{"compound": "Ni2MnF6", "space_group": "P42/mnm", "method": "r2SCAN+U+rVV10", "net magnetization [μB per atom]": 0.00}
{"compound": "WMnLiF6", "space_group": "P-42_1m", "method": "r2SCAN+U", "computed Eg [eV]": 3.36}
{"compound": "half-Heusler SnPtZr", "method": "r2SCAN", "elastic bulk modulus [GPa]": 146, "modulus of elasticity in shear [GPa]": 70, "Young's modulus of elasticity [GPa]": 182}
{"compound": "PtPd7", "space_group": "Fm-3m", "method": "PBE", "computed Eg [eV]": 0.00}
{"compound": "MnLiF3", "space_group": "Fddd", "method": "r2SCAN", "D_calc [g/cm³]": 3.24, "decomposition energy (negative if stable) [meV/atom]": 53, "atomization energy per atom [eV/atom]": 4.44}
{"compound": "GaCsF4", "space_group": "I4_1/amd", "method": "HSE06", "mean atomic volume [A^3/atom]": 24.6}
{"compound": "iodic anhydride", "space_group": "Pc", "expt.": "I2O5 (P21/c): density = 4.98 g/cm³ (298 K)", "method": "r2SCAN+D4", "D_calc [g/cm³]": 5.04}
{"compound": "Sc2HgSe4", "space_group": "P-1", "method": "r2SCAN+rVV10", "modulus of elasticity in shear [GPa]": 26, "Young's modulus of elasticity [GPa]": 63}
{"compound": "CrTiO4", "space_group": "Pmn21", "method": "r2SCAN", "formation energy per atom [eV/atom]": -2.73}
{"compound": "phenakite-type dilithium tetrafluoroberyllate", "expt.": "formation enthalpy = -2273 kJ/mol (298 K, Kubaschewski's thermochemical tables)", "method": "r2SCAN", "formation energy per atom [eV/atom]": -3.33}
{"compound": "FeCsO2", "space_group": "P2_12_12_1", "system": "transition: Néel", "method": "r2SCAN+U fit to orders", "Néel temperature in the mean-field approximation from a fit to the energies of magnetic configurations [K]": 1386, "θCW (fit to energies of magnetic configurations) [K]": -1490, "spin-wave bandwidth (total-energy mapping method) [meV]": 142, "magnon velocity vm by energy-mapping analysis [km s⁻¹]": 46.8}
{"compound": "infinite-layer CuSrO2", "space_group": "P4/mmm", "method": "a test of r2SCAN's magnetic order (no splitting calculated)", "average altermagnetic spin splitting (HSE06) [eV]": 0.000}
{"compound": "Pt2CuZn", "space_group": "Fm-3m", "method": "r2SCAN", "computed Eg [eV]": 0.00}
{"compound": "barium chromate(VI)", "space_group": "I4_1/a", "expt.": "BaCrO4 (Pnma): volume = 15.38 Å³/atom (diffraction)", "method": "PBE", "mean atomic volume [A^3/atom]": 16.1}
{"compound": "Pt5Pd4RuMn2", "space_group": "Cmmm", "method": "PBE with spin-orbit coupling in second variation", "magnetocrystalline anisotropy constant K (PBE) [MJ/m³]": 2.51, "magnetocrystalline anisotropy energy per magnetic atom (PBE) [meV]": 0.938, "orbital moment at the site with the largest magnetic moment (PBE) [μ_B]": 0.020}
{"compound": "AgCdCO3F", "space_group": "P-6c2", "method": "r2SCAN", "formation energy per atom [eV/atom]": -1.36}
{"compound": "SnHgCo4Ti2", "space_group": "R-3m", "method": "r2SCAN", "net magnetization [μB per atom]": 0.00}
{"compound": "Sn7Zn3", "space_group": "P-1", "method": "r2SCAN", "formation energy per atom [eV/atom]": 0.04}
{"compound": "CoNi2F6", "space_group": "P4_2/mnm", "method": "r2SCAN", "maximum on-site magnetic moment [μ_B]": 2.59, "magnetisation μ0M [T]": 0.00, "energy of the lowest non-ferromagnetic order relative to the ferromagnetic state [meV per magnetic atom]": -26}
{"compound": "Cu2BaSb2", "space_group": "I4/mmm", "method": "r2SCAN+rVV10", "net magnetization [μB per atom]": 0.00}
{"compound": "VTcCl6", "space_group": "P-31m", "method": "r2SCAN+U+rVV10", "D_calc [g/cm³]": 3.00}
{"compound": "chalcopyrite silver aluminium diselenide", "space_group": "I-42d", "method": "r2SCAN", "net magnetization [μB per atom]": 0.00}
{"compound": "La2PdH3O2", "space_group": "C2/m", "method": "r2SCAN", "computed smallest valence-to-conduction band separation at the same k-point [eV]": 0.74}
{"compound": "Mn2AgO4", "space_group": "C2/c", "method": "r2SCAN", "net magnetization [μB per atom]": 0.00}
{"compound": "RaSr2I2Br4", "space_group": "P-3m1", "method": "vdW-DF3-opt2", "computed Eg [eV]": 3.73}
{"compound": "Be18Fe2MoV2", "space_group": "Fd-3m", "method": "r2SCAN", "remark": "the magnetic order is undecided", "maximum on-site magnetic moment [μ_B]": 2.03, "magnetisation μ0M [T]": 0.39, "magnitude of the spin polarization at the Fermi level [%]": 2}
{"compound": "Ir2Ho", "space_group": "Fd-3m", "method": "PBE", "D_calc [g/cm³]": 16.91, "decomposition energy (negative if stable) [meV/atom]": -140, "Fermi-level density of states [per eV per atom]": 0.56}
{"compound": "SnNaSb", "space_group": "R3m", "method": "r2SCAN", "net magnetization [μB per atom]": 0.00}
{"compound": "Sr2Co2O5", "space_group": "P21", "expt.": "SrCoO2.5 (Ima2): ordered moment = 3.12 μB (for Co, give or take 0.13, the larger of two, on the octahedral site, at 10 K, by neutron diffraction, on a powder)", "method": "r2SCAN", "maximum on-site magnetic moment [μ_B]": 2.65, "magnetisation μ0M [T]": 0.00}
{"compound": "lithium azide", "space_group": "R-3m", "method": "HSE06 under pressure (with r2SCAN's cells and pressures)", "HSE06 volume deformation potential of the minimum direct band gap [eV]": 1.97}
{"compound": "GaMn2CrB4", "space_group": "Pmmm", "method": "PBEsol", "formation energy per atom [eV/atom]": -0.39}
{"compound": "MnSc4Si4", "space_group": "C2/m", "method": "PBE", "maximum on-site magnetic moment [μ_B]": 1.92, "magnetisation μ0M [T]": 0.00, "magnitude of the spin polarization at the Fermi level [%]": 0.0, "energy of the lowest non-ferromagnetic order relative to the ferromagnetic state [meV per magnetic atom]": -48}